{"compound": "(11-20) Al2Ga3P2Sb3 surface", "space_group": "R3m", "system": "4.1 Å film", "method": "HSE06", "theoretical bandgap energy [eV]": 2.20}
{"compound": "Ti3TaNb2Ru6", "space_group": "P-3m1", "method": "HSE06", "theoretical bandgap energy [eV]": 0.00}
{"compound": "Sn2Zr4CN", "space_group": "P-3m1", "method": "LDA", "theoretical bandgap energy [eV]": 0.00}
{"compound": "Cd2MgCaBa2P2As2", "space_group": "Cm", "method": "HSE06", "theoretical bandgap energy [eV]": 1.36}
{"compound": "FeScSi", "space_group": "I4/mmm", "method": "HISS", "theoretical bandgap energy [eV]": 0.00}
{"compound": "CdNaRbO2", "system": "slab model of the (001) surface, about 7 Å thick (on the ordered crystal's own axes)", "method": "HSE06", "theoretical bandgap energy [eV]": 2.62}
{"compound": "(1 1 0) ordered Hf0.2Ti0.8N surface", "space_group": "I4/mmm", "system": "4.3 Å film", "method": "HSE06", "theoretical bandgap energy [eV]": 0.00}
{"compound": "CaLiSb", "space_group": "Pnma", "method": "HSE12", "theoretical bandgap energy [eV]": 1.31}
{"compound": "CuPd2Mg", "system": "slab model of the (110) surface, about 11 Å thick, with Al for the outermost Cu", "method": "HSE06", "theoretical bandgap energy [eV]": 0.00}
{"compound": "RuCeSi3", "space_group": "I4mm", "method": "HSE06", "theoretical bandgap energy [eV]": 0.00, "lab value": "band gap 0 eV (a metal, no gap)"}
{"compound": "GaSiO3", "space_group": "P-31m", "system": "(10-10) surface, 8.1 Å film", "method": "HSE06", "theoretical bandgap energy [eV]": 4.57}
{"compound": "(0001) CoIr2Ti4 surface", "space_group": "R-3m", "system": "13.8 Å film", "method": "PBEsol+DMFT", "theoretical bandgap energy [eV]": 0.00}
{"compound": "W2RuSe4", "space_group": "P-1", "method": "GW (G₀W₀@r²SCAN)", "theoretical bandgap energy [eV]": 1.16}
{"compound": "IrSb2", "space_group": "P2_1/c", "method": "rMS-RPBEl", "theoretical bandgap energy [eV]": 0.42, "lab value": "band gap 0.98 eV (polycrystal, from high-temperature transport measurements)"}
{"compound": "GdBi", "space_group": "Fm-3m", "system": "(001) surface, 15.7 Å film", "method": "WC", "theoretical bandgap energy [eV]": 0.00}
{"compound": "(1 0 0) orthorhombic perovskite yttrium indate surface", "system": "8.7 Å film", "method": "r²SCAN", "theoretical bandgap energy [eV]": 2.32, "lab value": "bulk YInO3 (P63cm): band gap 3.8 eV (powder, diffuse reflectance edge)"}